First-principles data

* Al2TeS2 in I41md, tetragonal: r²SCAN+rVV10 atomic volume 25.2 Å³/atom
* Ti2NiSi2 in P4/mbm, tetragonal: r²SCAN atomic volume 13.7 Å³/atom
* NaBeMnF5 in P-1: r²SCAN+U atomic volume 12.2 Å³/atom
* La2O2Te (lanthanum oxytelluride) in I4/mmm, tetragonal: r²SCAN+rVV10 atomic volume 22.1 Å³/atom; vs measured: volume 22.26 Å³/atom (diffraction)
* Li8Pb3 in R-3m: r²SCAN atomic volume 18.9 Å³/atom; vs measured: volume 19.03 Å³/atom (diffraction)
* Sn7Ge16TaO48 in C2: r²SCAN atomic volume 13.4 Å³/atom
* ThRh3As2 in C2/m, monoclinic: r²SCAN atomic volume 17.3 Å³/atom
* LaRh6Ge3Si in P-6m2: r²SCAN atomic volume 15.5 Å³/atom
* MnFe64Si63 in Pm-3m, cubic: r²SCAN atomic volume 10.2 Å³/atom
* ordered Ba0.2Sr0.8O in I4/m, tetragonal: r²SCAN atomic volume 18.0 Å³/atom
* LaRu2GeN in Cmcm: r²SCAN atomic volume 16.3 Å³/atom
* Cu15Ge4 in I-43d, cubic: r²SCAN atomic volume 12.3 Å³/atom
* Magnéli phase V8O15: r²SCAN+U atomic volume 10.1 Å³/atom; vs measured: volume 9.90 Å³/atom (diffraction)
* CuZn2InS4 in I-4: r²SCAN atomic volume 20.3 Å³/atom
* stillwellite-type calcium borophosphate: r²SCAN atomic volume 10.6 Å³/atom; vs measured: volume 10.65 Å³/atom (diffraction)
* Y4InTe3 in Cmmm: r²SCAN+rVV10 atomic volume 29.4 Å³/atom
* Cs8Cu16PdV7Se32 in P1, triclinic: r²SCAN+rVV10 atomic volume 25.8 Å³/atom
* ordered Sc1.5Al0.5N in P63/mmc, hexagonal: HSE06 atomic volume 14.5 Å³/atom
* InAsTe3 in C2/m, monoclinic: r²SCAN atomic volume 33.6 Å³/atom
* Tl-1212 TlSr2YCu2O7: r²SCAN atomic volume 13.2 Å³/atom
* Bi24NbSb7Se48 in P1, triclinic: r²SCAN+rVV10 atomic volume 29.2 Å³/atom
* Ba3Mg8Sb(PO4)8 in P-1, triclinic: r²SCAN0 atomic volume 14.1 Å³/atom
* α-GeSe in Pnma: HSE06+D3 atomic volume 23.2 Å³/atom; vs measured: volume 22.57 Å³/atom (diffraction)
* Mg4Ir7Ge6 in Im-3m: r²SCAN atomic volume 15.6 Å³/atom
* Zr3C2Sb in P63/mmc, hexagonal: r²SCAN atomic volume 16.3 Å³/atom
* CeCoSb2 in P4/nmm, tetragonal: r²SCAN+rVV10 atomic volume 22.9 Å³/atom
* BaPb2O2Te in P21/m, monoclinic: r²SCAN+rVV10 atomic volume 26.2 Å³/atom
* AgZn2InPo4 in I-42m, tetragonal: r²SCAN atomic volume 34.5 Å³/atom
* NaBa7Ta16O48 in P-31m: r²SCANh atomic volume 15.5 Å³/atom
* Pb3GeO5 in P21, monoclinic: r²SCAN+rVV10 atomic volume 16.6 Å³/atom; vs measured: volume 16.69 Å³/atom (diffraction)
* UCl4F in I4/m, tetragonal: r²SCAN+rVV10 atomic volume 27.4 Å³/atom
* NdRhCl in P-3m1, trigonal, no spin: rev-vdW-DF2 atomic volume 25.6 Å³/atom